GW (G0W0@PBE) predicts that rock-salt rubidium chloride has a calculated smallest direct gap of 7.675 eV. When it is measured, the band gap is 8.5 eV (rock salt, mostly low-temperature values). GLLB-SC predicts that BST50 (P4/mmm) ([110], [001] shear strain component = +3%) has a calculated smallest direct gap of 3.938 eV. Experimentally, BaSrTi2O6 (alloy, Pm-3m) has a smallest direct gap of 3.96 eV (film, optical transmittance). HSE06 gives tetragonal BTO (+1% axial strain in the [001] direction) a calculated smallest direct gap of 3.857 eV. In the lab, unstrained BaTiO3 (P4mm) shows a smallest direct gap of 3.05 eV (298 K, optical absorption). HSE06 predicts that magnesium tin oxide (MgSn₃O₄) (Amm2) (remark: doubtful: the cells may differ in a second way, such as a distortion that only some of them made, so their differences needn't come from the stated change) has a calculated smallest direct gap of 1.212 eV. PBE gives Ge3Si3N8 (Pm) a calculated smallest direct gap of 3.407 eV. GW (G0W0@PBEsol) predicts that caesium hexafluorobromate (R3̄) (-2.25% axial strain in the [0001] direction) has a calculated smallest direct gap of 7.068 eV. PBE+D3(BJ) predicts that SnSi₄C₅ (I4̄m2) ([100], [001] shear strain component = +5.4%) has a calculated smallest direct gap of 1.201 eV. HSE06@PBE predicts that In₂Al₂S₅O (C2) ([100] axis strained by +2%, remaining dimensions unchanged) has a calculated smallest direct gap of 1.582 eV. rev-vdW-DF2 gives silicon carbide (P6₃/mmc) (using the GeC cell parameters) a calculated smallest direct gap of 0.659 eV. In the lab, unstrained SiC (3C, F-43m) shows a smallest direct gap of 6.0 eV (298 K). HSE06@PBE gives a sheet of InGaTe2 a calculated smallest direct gap of 2.066 eV. GW (G0W0@PBE) predicts that Al₂PSb (R3m) has a calculated smallest direct gap of 1.241 eV. r2SCAN+D3(BJ) gives bismuth(III) sulfide (R3̄m) a calculated smallest direct gap of 0.813 eV. Experiment gives Bi2S3 (Pnma) a smallest direct gap of 1.7 eV (electrodeposited film).